DFT results

r²SCAN0 predicts that ScSbO4 (No. 13) has a computed Eg^dir of 5.986 eV. AM05 gives ordered ZnS0.5Se0.5 (No. 156) (uniaxial strain ∥ [0001]: +1.5%) a strain energy of 1.442 meV atom⁻¹ and a tension-positive uniaxial stress of 1.442 GPa. PET-OMAD-S (machine-learned potential) gives Au5Sn (No. 155) (at a pressure of 5 GPa) a volume per atom of 17.2 Å^3/atom. In the lab, Au5Sn (R32) at ambient pressure shows a volume of 17.88 Å³/atom (diffraction). LDA gives InGa4BP6 (P3m1) (remark: doubtful: it includes the strain energy of another functional's geometry) a ΔEf of -0.21 eV atom⁻¹. HSE06 predicts that Ag2SnS2Te (No. 36) has a volume per atom of 27.6 Å^3/atom. MS-PBEl predicts that BaScMg (Imma) has a N(E) within ~0.2 eV of EF of 1.279 states/eV per atom. r2SCAN predicts that chalcopyrite CuInSe2 (No. 122) has a volume per atom of 24.6 Å^3/atom. Measurements on it find a volume of 24.24 Å³/atom (diffraction). r2SCAN gives Mg6RhIn2 (No. 189) a N(E) within ~0.2 eV of EF of 0.313 states/eV per atom. r2SCAN gives WRuAl2 (No. 38) (in the WRuIr2 lattice) a N(E) within ~0.2 eV of EF of 0.692 states/eV per atom. PBEsol predicts that Ba2P (No. 139) (in the Ba2As lattice) (remark: without LO-TO splitting) has a top zone-centre optical mode of 201 1/cm. HSE06 gives Ti4IrAg (No. 123) a ΔEf of -0.44 eV atom⁻¹. PBEsol gives Cu2HgTiSSe3 (Cm) (+3% shear strain between [001] and [010]) a lowest zone-center optical phonon frequency (negative if imaginary) of 33.27 1/cm.